YCuSn (P63mc): theory against experiment

### Lattice constant a
| source | value | notes |
|---|---|---|
| r2SCAN meta-GGA | 4.512 Å | calculated |
| DFT (PBEsol) | 4.478 Å | calculated |
| measured | 4.513 Å | powder and single-crystal XRD |

### Lattice constant c
| source | value | notes |
|---|---|---|
| r2SCAN meta-GGA | 7.319 Å | calculated |
| DFT (PBEsol) | 7.185 Å | calculated |
| measured | 7.274 Å | powder and single-crystal XRD |